compound & symmetry & case & expt. & theory & remark & calculated E_gap [eV] \\
\hline
Sc4Fe4Si3Ge & Pm & - & - & HSEsol & - & 0.00 \\
β-mercury sulfide & - & - & HgS (F-43m): optical gap 0.54 eV (film, absorption edge from transmission and reflection) & r²SCAN0 & - & 1.25 \\
TaNbAl6 & P4/mmm & 1 + 1 superlattice & - & MS-PBEl & - & 0.00 \\
BaMgSbH & P4/nmm & - & - & DD-r²SCANH & - & 1.70 \\
ordered In0.5Ga0.5P & Cmmm & 3/3 superlattice & In0.5Ga0.5P (phase not stated): band gap 1.83 eV (p-type) & SCAN0 & - & 2.70 \\
Ag2B & P6_3/mmc & - & - & GGA-PBEsol & - & 0.00 \\
chalcopyrite magnesium silicon arsenide & - & - & band gap 1.83 eV & PBEsol+D3(BJ) & - & 1.11 \\
YLuBi2O8 & P-1 & 2/2 superlattice & - & DD-RSH-CAM+SOC & doubtful: the result may owe much to the strain of another method's geometry & 3.42 \\